Calculated properties

Crystal; Symmetry; Case; Functional; Remark; Result; experiment
hexagonal AlAu2; P6_3/mmc; -; EAM (force field); -; volume 17.4 Å³/atom; -
cubic Fe3Ta; Fm-3m; -; DFT (PBEsol); -; "density of states N(E) averaged over approximately EF ± 0.4 eV 0.629 states/eV per atom; degree of spin polarisation around EF -3.78 %; shear modulus (VRH average) 94.30 GPa; Young's modulus E in the Hill approximation 250.1 GPa; largest normal-mode wavenumber at the simulation cell's Brillouin-zone center 278.2 cm⁻¹; max. atomic spin moment ms 2.592 μ_B"; -
PdS2O5; C2/c; -1.2% biaxial strain in the (010) plane; GW (G0W0@PBEsol); -; calculated minimum direct band gap 2.345 eV; -
orthorhombic AlIr2Ca2; Immm; -; r²SCAN+rVV10; doubtful: it includes the strain energy of another functional's geometry; formation energy from the elements -0.67 eV atom⁻¹; -
tetragonal Al4Ni3Ru; P4/mmm; -; N12-SX; -; volume 12.1 Å³/atom; -
wurtzite CdTe; P6_3mc; -; B3PW91; -; calculated minimum direct band gap 1.829 eV; CdTe (P63mc): band gap = 1.47 eV (film, UV-Vis absorption)
monoclinic C10H2F2O2S2; C2/c; -; r²SCAN+D3(BJ); -; hole effective mass (harmonic mean over directions) 4.585 m_e; -
tetragonal Ga2Ti6C; P4/mmm; -; RPA@r²SCAN; -; formation energy from the elements -0.49 eV atom⁻¹; -
Au3Ag4Ni2In3; P3m1; -; HSE06 hybrid DFT; -; volume 17.8 Å³/atom; -
cubic Zn2AgSc; Fm-3m; -; MS0; -; formation energy from the elements -0.34 eV atom⁻¹; -
orthorhombic Co3IrSi8; Cmmm; -; r2SCAN meta-GGA; -; density of states N(E) averaged over approximately EF ± 0.4 eV 0.314 states/eV per atom; -
rhombohedral CrMg3O6; R3; -; DFT (PBEsol); -; calculated energy band gap 0.84 eV; -